Computed values

Within r²SCAN, Fe3Sn4 in C2/m, no. 12 is found to have a V/N of 19.1 A^3/atom.
Within r²SCAN, Th2NiB10 in Pbam is found to have a V/N of 10.2 A^3/atom. As measured, it has a volume of 10.15 Å³/atom (diffraction).
C7H8BBrO3 in P-1, no. 2 was studied in r²SCAN+rVV10, where its V/N equals 10.3 A^3/atom. As measured, it has a volume of 11.04 Å³/atom (296 K, diffraction).
SrCaPd5Ge2 in P4/mmm was studied in r²SCAN, where its V/N equals 18.8 A^3/atom.
Ag2Au4In in I4/mmm was studied in r²SCAN, where its V/N equals 19.2 A^3/atom.
Ag5Au6Zn in Cmmm, no. 65 was studied in r²SCAN, where its V/N equals 17.1 A^3/atom.
Within r²SCAN+rVV10, TaTe2 in R3m, no. 160 is found to have a V/N of 27.6 A^3/atom. As measured, TaTe2 (C2/m) has a volume of 26.32 Å³/atom (diffraction).
V5Zn in Cmmm, no. 65 was studied in r²SCAN, where its V/N equals 13.7 A^3/atom.
Within r²SCAN, La2Pt in Cmc21 is found to have a V/N of 30.1 A^3/atom.
Within r²SCAN, RbNiMnS3 in P2_1/m, no. 11 is found to have a V/N of 22.8 A^3/atom.
La3P2S in Immm was studied in r²SCAN+rVV10, where its V/N equals 26.8 A^3/atom.
Sc2SnSb in Cmcm, no. 63 was studied in r²SCAN, where its V/N equals 24.7 A^3/atom.
Within r²SCAN+rVV10, Tl2HgReCl8 in P-1, no. 2 is found to have a V/N of 28.4 A^3/atom.
Within r²SCAN, Ti6BN3 in P2_1/m, no. 11 is found to have a V/N of 11.4 A^3/atom.
Lu(OH)3 in R-3, no. 148 was studied in r²SCAN, where its V/N equals 9.8 A^3/atom.
Within r²SCAN, Sr2AuIn3 in Fmmm is found to have a V/N of 28.6 A^3/atom.